Calculated properties

1. ZrSiO4 (zirconium silicate) (C2, #5): PBE energy of formation -2.97 eV/atom; vs experimental value: ZrSiO4 (phase not stated): formation enthalpy -2023.8 kJ/mol (298 K)
2. WTi2SnS8 (C2/m, #12), [001] axis strained uniaxially by +1%: PET-MAD-S 1.6 (machine-learned potential) volume 20.8 Å³/atom
3. CdHgZnSe3 (P3m1, #156): Stillinger-Weber (force field) lowest optical phonon at the zone centre (negative if imaginary) 49.83 cm⁻¹
4. wurtzite ZnO (P63mc), +1.5% biaxial strain in the (0001) plane: WC (remark: without LO-TO splitting) top optical phonon 534 cm-1; vs experimental value: ZnO (P63mc): highest zone-centre phonon 552 cm⁻¹ (the silent B1 mode, at 10 K, by inelastic neutron scattering, on a single crystal)